DFT results

PBEsol run on YCu₄Zn₂ in I4/mmm, no. 139, +0.75% equibiaxial strain in (001) (remark: without LO-TO splitting) finished: highest Γ-point phonon frequency = 279 cm^-1
r²SCAN run on SrBi₂O₄ in C2/m, no. 12, same cell size and shape as CaBi₂O₄ (remark: without LO-TO splitting) finished: highest Γ-point phonon frequency = 509 cm^-1
Stillinger-Weber (force field) run on ZnS in P3m1, -1% biaxial strain in the (10-10) plane (remark: without LO-TO splitting) finished: highest Γ-point phonon frequency = 477 cm^-1 [experiment: unstrained ZnS (F-43m): highest zone-centre phonon 277 cm⁻¹ (Raman scattering at room temperature)]
PBEsol run on Ni2Co3 in R-3m (remark: without LO-TO splitting) finished: highest Γ-point phonon frequency = 294 cm^-1
PET-OMAD-S (machine-learned potential) run on TaNbPt₃ in Cmcm, no. 63 (remark: without LO-TO splitting) finished: highest Γ-point phonon frequency = 233 cm^-1
SG4 run on Mg₃N₂ in P6₃/mmc, no. 194, -0.75% equibiaxial strain in (0001) (remark: without LO-TO splitting) finished: highest Γ-point phonon frequency = 657 cm^-1
HSE06 run on RuB2 in Pmmn (remark: without LO-TO splitting) finished: highest Γ-point phonon frequency = 855 cm^-1
HSE12s run on Pd2PtIn3 in P-3m1 (remark: without LO-TO splitting) finished: highest Γ-point phonon frequency = 156 cm^-1
r²SCAN run on TaRh in P4/mmm, no. 123, same cell size and shape as TaPt (remark: without LO-TO splitting) finished: highest Γ-point phonon frequency = 172 cm^-1
r²SCAN run on NaPtPS₄ in I4/mcm, no. 140 (remark: without LO-TO splitting) finished: highest Γ-point phonon frequency = 578 cm^-1
PET-MAD-S 1.6 (machine-learned potential) run on HfNbTa2Ge2 in Cmcm, at 5 GPa (remark: without LO-TO splitting) finished: highest Γ-point phonon frequency = 276 cm^-1
PBEsol run on GdSnN in P4/nmm, no. 129, pressure: 2 GPa (remark: without LO-TO splitting) finished: highest Γ-point phonon frequency = 539 cm^-1
HSEsol run on TaPt₂ in Immm, no. 71 (remark: without LO-TO splitting) finished: highest Γ-point phonon frequency = 179 cm^-1
r²SCAN run on RbH₂SI in Pmma, no. 51 (remark: without LO-TO splitting) finished: highest Γ-point phonon frequency = 2535 cm^-1
r2SCAN+rVV10 run on ordered Hf₀.₇₅Zr₀.₂₅Se₁.₂₅Te₀.₇₅ in P3m1, no. 156 (remark: without LO-TO splitting) finished: highest Γ-point phonon frequency = 249 cm^-1
EAM (force field) run on AgAl₆ in C2/m, no. 12 (remark: without LO-TO splitting) finished: highest Γ-point phonon frequency = 292 cm^-1
r²SCAN run on FrTl₂NbS₄ in I-42m, no. 121, ε_[110] = -1.6%, uniaxial (remark: without LO-TO splitting) finished: highest Γ-point phonon frequency = 419 cm^-1
PBEsol run on LaAgSi in I4₁md, no. 109 (remark: without LO-TO splitting) finished: highest Γ-point phonon frequency = 303 cm^-1
r²SCAN run on SrS₂ in I4/mcm, no. 140 (remark: without LO-TO splitting) finished: highest Γ-point phonon frequency = 487 cm^-1 [experiment: SrS2 (C2/c): highest zone-centre phonon 474 cm⁻¹ (nanostructure, Raman)]
SG4 run on ordered In₀.₂₅Al₀.₇₅P in P3m1, no. 156 (remark: without LO-TO splitting) finished: highest Γ-point phonon frequency = 453 cm^-1
PET-OMat-S (machine-learned potential) run on La2NiZn in Fm-3m (remark: without LO-TO splitting) finished: highest Γ-point phonon frequency = 129 cm^-1
r²SCAN run on CaRhCoP₂ in I-4m2, no. 119, sheared by +3% between the [110] and [001] axes (remark: without LO-TO splitting) finished: highest Γ-point phonon frequency = 363 cm^-1
r²SCAN run on ilmenite-type LiNbO₃ in R-3, no. 148, sheared by +4.5% between the [1-100] and [11-20] axes (remark: without LO-TO splitting) finished: highest Γ-point phonon frequency = 791 cm^-1 [experiment: unstrained LiNbO3 (R-3): highest zone-centre phonon 738 cm⁻¹ (powder, Raman scattering)]
PBEsol run on CaCuAl in P-62m (remark: without LO-TO splitting) finished: highest Γ-point phonon frequency = 298 cm^-1